Simulation summary

1. Y2BiAs (Fd-3m, #227): r²SCAN calculated bandgap 0.00 eV
2. aluminum potassium sulfate (KAl(SO4)2) (P-3, #147): HSE volume 13.3 Å3/atom; vs experiment: KAl(SO4)2 (P321): volume 12.72 Å³/atom (diffraction)
3. In2ZrF6 (P-3m1, #164): GGA-PBE ΔE_f -2.85 eV atom⁻¹
4. CaCuBi (P6_3mc, #186): r2SCAN+rVV10 modulus of elasticity in shear 27 GPa, Young's modulus 65 GPa
5. Li4GeO4 (Cmcm): r²SCAN calculated bandgap 5.04 eV
6. NaLiB2O4 (P2_1/c, #14), compare: mixture: RPBE V_RPBE 12.18 Å3/atom, RPBE enthalpy of formation ΔH_f at 0 K -2.193 eV atom⁻¹
7. mercury(II) bromide iodide (HgIBr) (Cmc2_1, #36): r2SCAN+D4 calculated density 6.07 g/cm³, ΔE vs. competing phases 5 meV per atom
8. Ag2ScCrO4 (R-3m, #166): r2SCAN+U (remark: the magnetic order is undecided) net magnetization 0.38 Bohr magnetons per atom
9. CeRhCu (Pnma, #62): r²SCAN ΔE_f -0.51 eV atom⁻¹
10. YCrFeSi2 (P4/nmm): r²SCAN net magnetization 0.00 Bohr magnetons per atom
11. CsCo2As2 (I4/mmm, #139): r²SCAN modulus of elasticity in shear 37.4 GPa, Young's modulus 90.8 GPa
12. CsYHgSe3 (Cmcm, #63): HSE calculated bandgap 2.36 eV; vs experiment: band gap 2.54 eV (single crystal, (001) face, single-crystal optical absorption)
13. YAu2Si2 (I4/mmm, #139), NSP calculation: r²SCAN ΔE_f -0.60 eV atom⁻¹
14. Al2HfO4Cl2 (I4/mmm, #139): r²SCAN calculated density 4.36 g/cm³, ΔE vs. competing phases 158 meV per atom, E_coh per atom 5.96 eV atom⁻¹
15. HfClF3 (I4mm): r²SCAN net magnetization 0.00 Bohr magnetons per atom
16. YAuGe (P6_3/mmc, #194): GGA-PBE net magnetization 0.00 Bohr magnetons per atom